DFT results

At the PBE+U level, the Gd-Fe-Tl compound Gd3FeTl10 in Pmmm, #47 shows a formation energy of 0.07 eV/atom.

At the PET-MAD-S 1.6 (machine-learned potential) level, Ga3PAsSb in Imm2, #44 ([001] axis strained uniaxially by -1.2%) shows a V/N of 23.7 Å3/atom.

At the GFN1-xTB (tight binding) level, ordered TiSe0.5S0.5 in Pmm2, #25 (biaxial ε_∥ = +2.4%, (010) plane) shows a density of states N(E) averaged over approximately E_F ± 0.2 eV of 3.200 states/eV per atom, a mean carrier speed at the Fermi energy of 0.379 10⁵ m/s and a half-trace of the in-plane stress tensor (compression negative) of 3.315 GPa.

According to PBE+D3(BJ), the tungsten titanium rhenium sulfide W2TiReS8 in P3m1, #156 ([11-20] axis strained uniaxially by -2%) (remark: doubtful) has a density of states N(E) averaged over approximately E_F ± 0.4 eV of 0.303 states/eV per atom, a DOS spin polarization near E_F of 12.86 % and a highest spin moment of any atom of 0.317 μB.

Measurements on BN (F-43m) find a volume of 5.91 Å³/atom (diffraction). According to PW91, w-BN in P63mc has a V/N of 6.0 Å3/atom.

At the DFT (PBE) level, a sheet of ScVTe10 (-0.8% biaxial strain in its plane) shows a density of states N(E) averaged over approximately E_F ± 0.2 eV of 0.388 states/eV per atom, a DOS spin polarization near E_F of 34.55 %, a highest spin moment of any atom of 1.123 μB, a total energy per atom referenced to zero strain of 1.221 meV per atom and an average in-plane stress σ_2D (+ tensile, − compressive) of -0.523 N/m.

At the SevenNet-l3i5 (machine-learned potential) level, Sn2ZrTiO6 in P4/mmm shows a lowest ω_opt(Γ) (< 0 if imaginary) of -255.8 1/cm.

At the DFT (PBEsol) level, the silver copper oxide AgCu3O2 in R-3m, #166 shows an average electron effective mass of 0.80 mₑ.

Experimentally, Er (hcp) has a band gap of 0 eV (metallic, no gap). At the LAK level, Er in Fm-3m shows a theoretical energy band gap of 0.00 eV.

According to LAK, ordered In0.5Al0.5N in Cm, #8 ([010] axis strained uniaxially by +2.4%) has a reciprocal of the direction-averaged inverse hole effective mass of 0.591 mₑ.

At the DFT (PBEsol) level, PbSiGe2 in P-4m2, #115 shows a unit-cell edge length a of 4.144 Å, a lattice constant c of 6.012 Å, a density of 6.120 g/cm3, an average distance from each atom to its closest neighbor of 2.507 Å, a minimum first-shell coordination distance d_min of Si of 2.450 Å and a first-shell Si bond distance (max.) of 2.450 Å.

Measurements on RuAl (Pm-3m) find a volume of 13.39 Å³/atom (diffraction). According to AM05, B2 RuAl in Pm-3m, #221 has a V/N of 13.2 Å3/atom.